Calculated properties

Crystal  Space group  System  Method  Remark  Result  expt.
monoclinic Fe$_5$Sn  #12  non-spin-polarized  r2SCAN  -  density ρ 9.495 g/cc; average distance from each atom to its closest neighbor 2.370 Å  -
tetragonal CrZrNbN$_3$  #107  -  PBEsol  -  elastic constant C$_{44}$ 80.52 GPa; polycrystalline Poisson's ratio ν (Hill average) 0.286; longitudinal acoustic velocity (polycrystalline average) 7.551 km s⁻¹; S-wave velocity of the polycrystalline material 4.137 km s⁻¹; Debye temperature from elastic constants 627.3 K  -
Mo2GaC MAX phase  P63/mmc  +4.5% shear strain between [1-100] and [11-20]  r2SCAN  -  average distance from each atom to its closest neighbor 2.257 Å; minimum first-shell distance around Mo 2.095 Å; longest Mo–neighbour distance in the first coordination sphere 2.140 Å  -
HfGeO4  Cm  -  DD-r2SCANH  -  calculated E$_{gap}$ 5.8 eV  -
orthorhombic KAuSe  #63  -  PET-MAD-S 1.6 (machine-learned potential)  -  ΔE$_f$ -0.9 eV/atom  -
tetragonal CaAl$_2$Te$_4$  #97  -  PET-OMAD-S (machine-learned potential)  -  ΔE$_f$ -0.7 eV/atom  -
tetragonal Sm$_2$CrMoO$_8$  #119  +4.5% axial strain along [001] at fixed cross-section  HSE06  -  net spin moment 1.0 μB/atom  -
triclinic C$_7$H$_5$NTe$_5$  #2  -  LDA  doubtful: it includes the strain energy of another functional's geometry  ΔE$_f$ 0.3 eV/atom  -
A15 Nb$_3$Sn  -  -  PET-OMat-S (machine-learned potential)  doubtful: the cell is unstable against strain in DFT  longitudinal acoustic velocity (polycrystalline average) 4.629 km s⁻¹; S-wave velocity of the polycrystalline material 1.811 km s⁻¹; Debye temperature from elastic constants 229.4 K  Debye temperature 234 K (polycrystal, 98.3% dense, calorimetric, T^3 term of the normal-state heat capacity below 22 K)
hexagonal Ti$_2$VRuN$_4$  #187  -  LDA  doubtful: it includes the strain energy of another functional's geometry  ΔE$_f$ -1.2 eV/atom  -
tetragonal K$_3$SiH$_7$  #127  -  SevenNet-l3i5 (machine-learned potential)  -  frequency of the lowest Γ-point optical mode (negative values denote imaginary frequencies) -60.13 cm^-1  -
Ag2CuSnTe4  Aem2  -  PBEsol  -  DOS within ~0.4 eV of E$_F$ 0.438 states/eV per atom; energy difference ΔE with respect to the I$\bar{4}$2m ordered configuration -5.404 meV per atom  -